DFT results

CdCuAgSiTe₄ (space group I4̄), +1.6% (001) biaxial strain / DFT (r2SCAN) / atomic volume 30.0 A^3/atom
Mo₂SSeTe₂ (space group P3m1) / rVV10 / atomic volume 23.0 A^3/atom
Co3Ni3Pd2 (space group Pmmm) / DFT-PBEsol / atomic volume 11.6 A^3/atom
Cu₂Mn₂N (space group P4/mmm) / DFT (r2SCAN) / atomic volume 12.0 A^3/atom
zirconium germanate (space group Cm) / PBEsol+U / atomic volume 13.1 A^3/atom; vs observed: ZrGeO4 (I41/a): volume = 10.41 Å³/atom (diffraction)
BeMg3TeS3 (space group Amm2) / PET-OMAD-S+D3(BJ) (machine-learned potential) / atomic volume 21.8 A^3/atom
WV2O6 (space group P42/mnm) / PET-OMat-S (machine-learned potential) / atomic volume 11.2 A^3/atom; vs observed: volume = 10.54 Å³/atom (diffraction)
SiGeO₄ (space group Cmmm) / SevenNet-0+D3(BJ) (machine-learned potential) / atomic volume 8.7 A^3/atom
Cu₂PdTe₆ (space group P3̄1m) / DFT-PBEsol / atomic volume 23.1 A^3/atom
Zr3IrCu2Al3 (space group P-62m), at 12 GPa / MACE-MPA-0 (machine-learned potential) / atomic volume 15.8 A^3/atom
C20H18N4 (space group P-1) / rVV10 / atomic volume 9.3 A^3/atom; vs observed: volume = 9.66 Å³/atom (110 K, diffraction)
Ni₃Ir₅ (space group I4̄m2), -0.8% (001) biaxial strain / DFT (r2SCAN) / atomic volume 12.9 A^3/atom
Al₄Ga₂AsP₅ (space group P3m1) / GAM / atomic volume 21.1 A^3/atom
C18H16S2 (space group P21/c), at 1.5 GPa / HSE06+D3(BJ) / atomic volume 8.9 A^3/atom; vs observed: C18H16S2 (P21/c) at ambient pressure: volume = 10.58 Å³/atom (300 K, diffraction)
AlCoIrTi (space group F4̄3m) / optPBE-vdW / atomic volume 13.7 A^3/atom
Mn₈Ge (space group I4/mmm), +1.6% (001) biaxial strain / PET-OMat-S (machine-learned potential) / atomic volume 11.3 A^3/atom
RhCoAs₂ (space group Pmn2₁) / PET-OMat-S (machine-learned potential) / atomic volume 14.8 A^3/atom
Zr₂ZnFeO₆ (space group R3) / DFT-PBEsol / atomic volume 11.5 A^3/atom
zinc metasilicate (space group Pnma) / DFT-PBEsol / atomic volume 8.3 A^3/atom; vs observed: ZnSiO3 (C2/c): volume = 11.05 Å³/atom (diffraction)
CdAgY₂ (space group P4/mmm) / mBEEF / atomic volume 25.1 A^3/atom
GaScRbF₇ (space group Amm2) / DFT (r2SCAN) / atomic volume 13.5 A^3/atom
TiCsSe₂ (space group C2/c), -2% (100) biaxial strain / PET-OMat-S (machine-learned potential) / atomic volume 36.7 A^3/atom
Hg₅STe₄ (space group Imm2) / GAM / atomic volume 37.1 A^3/atom
Zr₃Mg₅ (space group I4/mmm), -1.5% (001) biaxial strain / DFT (r2SCAN) / atomic volume 21.9 A^3/atom